DFT results

formula  symmetry  case  functional  remark  result  measured
AlN in the sodium chloride structure with Ca occupying 8.33% of the cation positions and O occupying 8.33% of the anion positions  -  fully relaxed Al₄₄Ca₄N₄₄O₄ supercell, one special quasi-random structure  r2SCAN meta-GGA  not checked against measurements  lattice constant a 4.116 Å  -
rocksalt (RS) Al₀.₆₇Sc₀.₃₃N supercell with 12.5 substitutional Be atoms per 100 cation sites and 4.17 compensating vacancies per 100 N sites  -  fully relaxed Al₂₆Sc₁₆Be₆N₄₆ supercell, one special quasi-random structure  r2SCAN+rVV10  not checked against measurements  lattice constant a 4.227 Å  -
orthorhombic LaCoAl₄  Pmma  setting with b shortest and a longest  r2SCAN meta-GGA  -  lattice constant a 7.661 Å; lattice constant b 4.038 Å; lattice constant c 7.019 Å  a = 7.701, b = 4.082, c = 7.023 Å (diffraction, on the paper's own axes)
anatase TiO2 with 2 In for Ti and 1 O vacancy in 12 formula units  -  lowest arrangement found, stress-free, space group P1, the ideal anatase cell's axes a ≤ b  DFT (PBEsol)  not checked against measurements  lattice constant a 3.761 Å; lattice constant b 3.868 Å; lattice constant c 9.994 Å; volume per formula unit 36.35 Å³; largest deviation of a cell angle from 90° 0.9 degrees  -
polar o-Hf₀.₅Zr₀.₅O₂ with 6.25% of the cations replaced by Co and 3.12% of the O sites left vacant as compensation  -  fully relaxed Hf₁₅Zr₁₅Co₂O₆₂ supercell, one special quasi-random structure  HSE06 hybrid DFT  not checked against measurements  lattice constant a 5.232 Å; lattice constant b 5.050 Å; lattice constant c 5.086 Å  -
wurtzite GaN co-doped with Zn (6.25% of cation sites) and Mo (2.08% of cation sites)  -  fully relaxed Ga₄₄Zn₃MoN₄₈ supercell, one special quasi-random structure  DFT-LDA  not checked against measurements  lattice constant a 3.163 Å; lattice constant c 5.147 Å  -
sphalerite-structure AlN:(Be,Hf) with 4.17 at.% Be and 4.17 at.% Hf relative to all cations  -  fully relaxed Al₄₄Be₂Hf₂N₄₈ supercell, one special quasi-random structure  DFT (PBEsol)  not checked against measurements  lattice constant a 4.386 Å  -
zinc-blende-type Al₀.₆₇Sc₀.₃₃N alloyed with Si, with cation-site fractions of 12.5% Si and 4.17% compensating vacancies  -  fully relaxed Al₂₄Sc₁₆Si₆N₄₈ supercell, one special quasi-random structure  r2SCAN meta-GGA  not checked against measurements  lattice constant a 4.519 Å  -
wurtzite AlN co-doped with Zn (16.7% of cation sites) and Ta (8.33% of cation sites)  -  fully relaxed Al₃₆Zn₈Ta₄N₄₈ supercell, one special quasi-random structure  r2SCAN+rVV10  not checked against measurements  lattice constant a 3.160 Å; lattice constant c 5.041 Å  -
planar-constrained hexagonal h-GaN with 33.3% of the cations replaced by Zn and 16.7% by Nb  -  fully relaxed Ga₂₄Zn₁₆Nb₈N₄₈ supercell, one special quasi-random structure  r2SCAN meta-GGA  not checked against measurements  lattice constant a 3.380 Å; lattice constant c 4.723 Å  -
As-doped wurtzite Al₀.₆₇Sc₀.₃₃N (2.08% anion substitution)  -  fully relaxed Al₃₂Sc₁₆N₄₇As supercell, one special quasi-random structure  DFT-LDA  not checked against measurements  lattice constant a 3.263 Å; lattice constant c 4.939 Å  -
polar o-Hf₀.₅Zr₀.₅O₂ with 9.38% of the cations replaced by Be and 4.69% of the O sites left vacant as compensation  -  fully relaxed Zr₁₅Hf₁₄Be₃O₆₁ supercell, one special quasi-random structure  r2SCAN+rVV10  not checked against measurements  lattice constant a 5.231 Å; lattice constant b 5.005 Å; lattice constant c 5.073 Å  -